| Crystal | Space group | Theory | Volume [Å³/atom] | experiment |
|---|---|---|---|---|
| TiTa2Ge2 | P4/mbm | DFT-r2SCAN | 16.2 | - |
| MnAuAg | I4mm | DFT-PBEsol | 16.0 | - |
| scrutinyite (plumbic oxide) | - | DFT-PBEsol | 13.7 | volume 13.49 Å³/atom (diffraction) |
| NbReSe4 | Pm | rVV10 | 21.6 | - |
| Ta$_3$Ru$_4$Al | R$\bar{3}$m | DFT-r2SCAN | 15.1 | - |
| HfTi$_2$C$_2$N | P3m1 | PET-OMat-S (machine-learned potential) | 10.8 | - |
| TiFe2Si | Fm-3m | SevenNet-l3i5 (machine-learned potential) | 11.5 | - |
| Cd$_4$MgZnS$_6$ | P1 | DFT-r2SCAN | 23.8 | - |
| Ti$_2$RhPtAg$_2$Al$_2$ | P$\bar{4}$m2 | DFT-r2SCAN | 15.4 | - |
| VMo$_6$ | C2/m | DFT-r2SCAN | 15.3 | - |
| HfTi$_2$VO$_8$ | Immm | SevenNet-l3i5 (machine-learned potential) | 11.1 | - |
| Pb$_2$CdSSe$_2$ | Imm2 | DFT-r2SCAN | 26.3 | - |
| CoPt5Cu4 | P4/mmm | DFT-PBEsol | 13.2 | - |
| Ba$_5$SrS$_5$O | Cm | SevenNet-0 (machine-learned potential) | 31.0 | - |
| Pt$_6$Ag$_5$ | C2/m | EAM (force field) | 15.4 | - |
| Y$_3$Pd$_2$Zn | P$\bar{3}$m1 | r2SCAN+rVV10 | 21.5 | - |